First-principles data

rhombohedral Zr15WO9N16 (space group R3, #146) by GGA-PBEsol → bulk modulus 207 GPa
tetragonal Mn3Co (space group P4/mmm, #123) by r²SCAN → bulk modulus 105 GPa
ZnS (space group P6422) by GGA-PBEsol → bulk modulus 88 GPa [measured: ZnS (phase not stated): bulk modulus 77.6 GPa]
hexagonal CsTh6Al7Ge2Si9 (space group P-6m2, #187) by r²SCAN → bulk modulus 80 GPa
monoclinic MoAlSi (space group C2, #5) by r²SCAN → bulk modulus 189 GPa
tetragonal CoRuAlSi (space group P4/nmm, #129) by r²SCAN → bulk modulus 237 GPa
triclinic MnAl30SiO48 (space group P1, #1) by r²SCAN → bulk modulus 252 GPa
monoclinic KTmZrSe4 (space group P21/c, #14) by r²SCAN+rVV10 → bulk modulus 53 GPa
triclinic Fe2Si4O11 (space group P-1, #2) by r²SCAN+U+rVV10 → bulk modulus 67 GPa
cubic Ca2TiO4 (space group Fd-3m, #227) by r²SCAN → bulk modulus 133 GPa
hexagonal Mn3Sn (space group P63/mmc) by r²SCAN → bulk modulus 76 GPa [measured: bulk modulus 64.5 GPa (hexagonal kagome, antiferromagnetic, single crystal, 300 K, resonant ultrasound spectroscopy)]
rhombohedral BiInF6 (space group R-3, #148) by r²SCAN+rVV10 → bulk modulus 25 GPa